Computed values

We ran r2SCAN on the 193Ir Mössbauer effect in Ir2AgGa2 in P4/mbm and found that its quadrupole splitting (QS) at the Ir site is -2.99 mm/s, its Ir-site Vzz is -17.9 ×10²¹ V/m² and its Ir quadrupolar asymmetry parameter ηQ is 0.72.
We ran r2SCAN on Sc4RhPt2 in R-3m and found that its Pt-site Vzz is -2.29 ×10²¹ V/m² and its Pt quadrupolar asymmetry parameter ηQ is 0.00.
We ran r2SCAN on the 193Ir Mössbauer spectrum of Mg2IrIn in P63/mmc and found that its quadrupole splitting (QS) at the Ir site is 1.09 mm/s, its Ir-site Vzz is 7.05 ×10²¹ V/m² and its Ir quadrupolar asymmetry parameter ηQ is 0.00.
We ran r²SCAN + spin-orbit coupling on Fe4Rh5Au in P4/mmm and found that its magneto-crystalline anisotropy energy density K_MCA is 0.58 MJ/m³, its magneto-crystalline anisotropy energy E_MCA is 0.13 meV per magnetic atom, its anisotropy field Ba is 0.94 T, its hardness parameter κ is 0.55 and its upper bound on (BH)_max is 475 kJ/m³.
We ran r2SCAN on K3PbIrO6 in R-3c and found that its Ir-site Vzz is -28.4 ×10²¹ V/m², its Ir quadrupolar asymmetry parameter ηQ is 0.00, its magnitude of CQ(Ir) is 560 MHz and its highest Ir NQR frequency is 280 MHz.
When Ti3FeCo4 in P4/mmm is calculated with r²SCAN + spin-orbit coupling, the magneto-crystalline anisotropy energy density K_MCA is -0.51 MJ/m³ and the magneto-crystalline anisotropy energy E_MCA is -0.066 meV per magnetic atom.
We ran r²SCAN + spin-orbit coupling on Fe3Al2Ge in P63/mmc and found that its magneto-crystalline anisotropy energy density K_MCA is 0.49 MJ/m³ and its magneto-crystalline anisotropy energy E_MCA is 0.079 meV per magnetic atom.
We ran r2SCAN on Ca2ZrTiO6 in P21/c and found that its m*_pol (electron) is 2.3 m_0.
We ran r²SCAN with HSE06 band edges on the point defect Nb_Sc in Sc11Nb3O24 in P1 (1a site, fractional coordinates 0.51, 0.51, 0.5, growth limit where the defect forms most readily) (remark: further charges may be stable) and found that its defect formation energy of the +2 charge state for EF at the valence band edge is -7.24 eV.
We ran r²SCAN + spin-orbit coupling on Y2V2Co15 in R-3m and found that its yttrium orbital moment m_orb for S ∥ c is -0.024 μ_B, its vanadium orbital moment m_orb for S ∥ c is -0.025 μ_B and its orbital moment μL of Y for spins parallel to the a axis is -0.018 μ_B.
We ran r²SCAN+rVV10 with HSE06 band edges on Y(0001) on KCl(001) (rock salt structure) and found that its Schottky barrier height for electrons is 1.13 eV.
We ran r²SCAN + spin-orbit coupling on YFe3Si2 in P6/mmm and found that its iron orbital moment m_orb for S ∥ c is 0.053 μ_B and its orbital moment μL of Fe for spins parallel to the a axis is 0.049 μ_B.
When Hf2Fe5B4 in Fmmm is calculated with r²SCAN + spin-orbit coupling, the magneto-crystalline anisotropy energy E_MCA is 0.19 meV per magnetic atom.
We ran G₀W₀@HSE06 on Cu2MgSiS4 in Pmn21 (structure relaxed at the r²SCAN level) and found that its calculated bandgap energy is 3.57 eV. Experiment gives it a band gap of 3.2 eV (powder, UV/Vis/NIR diffuse reflectance).
We ran r2SCAN on Hf2Fe7 in C2/m and found that its Young's modulus E is 186 GPa and its universal elastic anisotropy (AU) is 0.60.
When La2Ni9Al in Cmmm is calculated with r²SCAN + spin-orbit coupling, the magneto-crystalline anisotropy energy density K_MCA is 0.14 MJ/m³ and the magneto-crystalline anisotropy energy E_MCA is 0.049 meV per magnetic atom.
We ran r2SCAN on Zr2Ta3Fe in R-3m and found that its mean spins by Hirshfeld partitioning (Fe) is 1.52 μB.
When CoMnSe4 in P2/m is calculated with r²SCAN + spin-orbit coupling, the magneto-crystalline anisotropy energy density K_MCA is 0.28 MJ/m³, the magneto-crystalline anisotropy energy E_MCA is 0.20 meV per magnetic atom, the anisotropy field Ba is 2.7 T, the hardness parameter κ is 2.26 and the upper bound on (BH)_max is 14 kJ/m³.
We ran HSE06 + spin-orbit coupling on holes in Ca3N2 in R-3c and found that its highest power factor normalised by the relaxation time at 300 K is 34 ×10¹⁰ W/(m K² s), its highest power factor normalised by the relaxation time at 600 K is 49 ×10¹⁰ W/(m K² s) and its highest power factor normalised by the relaxation time at 900 K is 51 ×10¹⁰ W/(m K² s).
We ran r²SCAN with HSE06 band edges on Sm on Sc's site in Ba3Sc4O9 in R-3m (site 6c at 0 0 0.16, in the growth that favours it most) (remark: further charges may be stable) and found that its defect formation energy of the 0 charge state for EF at the valence band edge is 0.48 eV.
When the point defect Nb_W in BiCuW2O8 in P-1 (under the most favorable growth conditions for the defect) is calculated with r²SCAN with HSE06 band edges (remark: further charges may be stable), the midgap formation energy is -0.37 eV.
We ran r2SCAN on the 193Ir Mössbauer effect in K2Na2IrO4 in P21/c and found that its quadrupole splitting (QS) at the Ir site is 8.17 mm/s, its Ir-site Vzz is 53.0 ×10²¹ V/m² and its Ir quadrupolar asymmetry parameter ηQ is 0.07.
We ran r²SCAN + spin-orbit coupling on TiFe4Si2 in P42/mnm and found that its titanium orbital moment m_orb for S ∥ c is -0.019 μ_B, its iron orbital moment m_orb for S ∥ c is 0.050 μ_B, its orbital moment μL of Ti for spins parallel to the a axis is -0.017 μ_B and its orbital moment μL of Fe for spins parallel to the a axis is 0.062 μ_B.
When Nb on Hf's site in MgHfN2 in I41/amd (in the growth that favours it most) is calculated with r²SCAN with HSE06 band edges (remark: further charges may be stable), the defect formation energy of the +1 charge state for EF at the valence band edge is -1.22 eV and the defect formation energy of the 0 charge state for EF at the valence band edge is 0.56 eV.